| Compound | Space group | Case | Functional | Calculated band gap [eV] | experiment |
|---|---|---|---|---|---|
| copper actinium mercury germanide (CuAc$_{4}$HgGe$_{2}$) | R$\bar{3}$m | - | r2SCAN | 0.0 | - |
| TaTeSe | - | nanosheet, uniaxial strain ε$_{yy}$ = +2.4%, y in-plane and ⊥ shortest lattice vector | r2SCAN+rVV10 | 0.0 | - |
| zinc-blende beryllium selenide | F$\bar{4}$3m | under uniaxial strain of +2% in the [110] direction, other dimensions fixed | LDA | 2.3 | unstrained BeSe (F-43m): band gap 4.2 eV |
| La2YLuO6 | Pm | +0.8% biaxial strain in the (100) plane | HSE06 | 5.4 | - |
| ordered GaP$_{0.5}$As$_{0.5}$ | P$\bar{4}$m2 | +0.5% equibiaxial strain in (100) | GW (G₀W₀@PBE) | 1.8 | unstrained GaP0.5As0.5 (alloy, F-43m): band gap 2.0 eV (300 K) |
| C15 LaNi$_{2}$ | - | +0.5% equibiaxial strain in (110) | PBE | 0.0 | unstrained LaNi2 (phase not stated): band gap 0 eV (a metal, no gap) |
| 2H-tungsten(IV) telluride | P6$_{3}$/mmc | -0.75% equibiaxial strain in (0001) | rev-vdW-DF2 | 0.7 | WTe2 (6-layer polytype, Pmn21): band gap 0.03 eV (film, doped, 2 layers, 10 K, ARPES) |
| potassium zinc telluride (K$_{6}$ZnTe$_{4}$) | P6$_{3}$mc | at the lattice parameters of K$_{6}$CdTe$_{4}$ | HSE06@PBE | 2.2 | - |
| TiNbRu$_{4}$Al$_{2}$ intermetallic | R$\bar{3}$m | biaxially strained by +1% in the (0001) plane, cell otherwise fixed | r2SCAN+rVV10 | 0.0 | - |
| GaAlPSb | Pmm2 | at the lattice parameters of GaAlAsSb | PBEsol | 0.2 | - |
| Ge$_{2}$Si | P$\bar{3}$m1 | - | PBE | 0.2 | - |
| titanium chromium nitride (TiCrN$_{2}$) | P3m1 | +1.5% uniaxial strain parallel to [0001] | PBE | 0.0 | - |
| Ga$_{4}$AlPAs$_{4}$ | Cm | - | LDA | 0.9 | - |
| cubic germanium(II) telluride | Fm$\bar{3}$m | biaxially strained by +3% in the (001) plane, cell otherwise fixed | AM05 | 0.3 | unstrained GeTe (amorphous): optical gap 0.7 eV (298 K, Tauc gap) |
| ordered Ge$_{2.5}$Si$_{0.5}$N$_{4}$ | R$\bar{3}$m | -1% equibiaxial strain in (10$\bar{1}$0) | HSE06@PBE | 3.4 | - |
| WMoSe$_{2}$Te$_{2}$ | P$\bar{6}$m2 | biaxially strained by +1.5% in the (0001) plane, cell otherwise fixed | LDA | 0.2 | - |
| NiCuAl$_{2}$ intermetallic | P4/mmm | biaxially strained by -4.5% in the (110) plane, cell otherwise fixed | r2SCAN | 0.0 | - |
| magnesium nickel hydride (MgNiH$_{2}$) | P4/mmm | +2% equibiaxial strain in (001) | PBEsol | 0.0 | - |
| SnTi$_{3}$N$_{4}$Cl$_{4}$ | Cmm2 | - | PBE+D3(BJ) | 1.2 | - |
| NaBH8O7 | P-1 | -2% biaxial strain in the (001) plane | PBE+D3(BJ) | 4.0 | - |
| defect chalcopyrite CdAl$_{2}$Te$_{4}$ | I$\bar{4}$ | - | HSE06@PBE | 2.3 | - |
| Cr$_{2}$O$_{2}$Se | I4$_{1}$md | under 4.5 GPa | LDA | 0.0 | - |
| ordered AlP$_{0.5}$As$_{0.5}$ | R3m | - | HSE06@PBE | 2.1 | - |
| ordered CdS$_{0.75}$Se$_{0.25}$ | R3m | biaxially strained by +2% in the (0001) plane, cell otherwise fixed | PBE | 0.6 | - |
| α-elemental magnesium | - | -1.2% equibiaxial strain in (11$\bar{2}$0) | PBE | 0.0 | unstrained Mg (hex, P63/mmc): band gap 0 eV (a metal, no gap) |
| SnGeSi2O8 | Immm | +2% uniaxial strain along [100] | PW91 | 2.5 | - |
| lithium niobium oxide (Li$_{4}$NbO$_{4}$) | I4/m | under 8 GPa | r2SCAN+rVV10 | 0.0 | - |
| strontium calcium tin oxide (SrCaSn$_{2}$O$_{6}$) | P4/mmm | - | HSE06 | 2.8 | - |
| CaI2 | P42/mnm | - | GW (G₀W₀@LDA) | 5.6 | CaI2 (P-3m1): band gap 6.0 eV |
| SiGa | I$\bar{4}$m2 | at the lattice parameters of SiSn | r2SCAN+rVV10 | 0.0 | - |
| rhombohedral LaAlO3 | R-3c | +2.25% uniaxial strain along [11-20] | PBE0 | 5.9 | unstrained LaAlO3 (R-3c): band gap 5.6 eV (single crystal, optical measurement) |
| Mn$_{3}$Ir intermetallic | P6$_{3}$/mmc | -2.25% uniaxial strain parallel to [1$\bar{1}$00] | PBE | 0.0 | unstrained Mn3Ir (L12 (AuCu3 type), Pm-3m): band gap 0 eV (metallic, no gap) |